Simulation summary

formula & symmetry & system & method & remark & result & experimental value \\
\hline
Mn3V2PtC2 & Cm, monoclinic & - & DFT-PBEsol & - & magnetic moment per atom 0.1 μB/atom & - \\
Hf4Pd & I4/mmm, tetragonal & Mo-for-Hf substitution (13-fold site), 1/20 substitution & SOGGA & - & energy of substitution 1.1 eV & - \\
CsAuH3 & I4/mmm, tetragonal & (1 0 0) slab, 6.2 Å thick layer & DFT-HSE06 & - & electron affinity χ 1.5 eV & - \\
Al7P6As & Imm2, orthorhombic & Mg-for-Al substitution (site 1 of 4), 1/14 substitution & r2SCAN+D3(BJ)-ATM & doubtful: the moment doesn't fit the electron count, so bands are partly filled on this k-mesh & calculated largest eigenvalue gap in the neighborhood of the Fermi level 1.455 eV; calculated energy separation between the highest filled and lowest empty states 0.000 eV & - \\
Ta4Au & Fmmm, orthorhombic & (0 0 1) slab, 11.3 Å thick layer & DFT-PBEsol & - & WF 4.8 eV & - \\
Y8GaAl2 & P-1 & - & DFT-HSE06 & - & DOS within ~0.4 eV of EF 0.770 states/eV per atom & - \\
Cd5HgO6 & C2/m, monoclinic & Ga-for-Cd substitution (site 2 of 3), 1/15 substitution & HISS & - & DOS within ~0.4 eV of EF 0.034 states/eV per atom & - \\
GaTaO4 & Pbcn, orthorhombic & In-for-Ga substitution, 1/8 substitution & DD-RSH-CAM & - & calculated largest eigenvalue gap in the neighborhood of the Fermi level 5.861 eV; calculated energy separation between the highest filled and lowest empty states 5.861 eV & undoped GaTaO4 (P2/c): band gap 4.61 eV (powder, diffuse reflectance) \\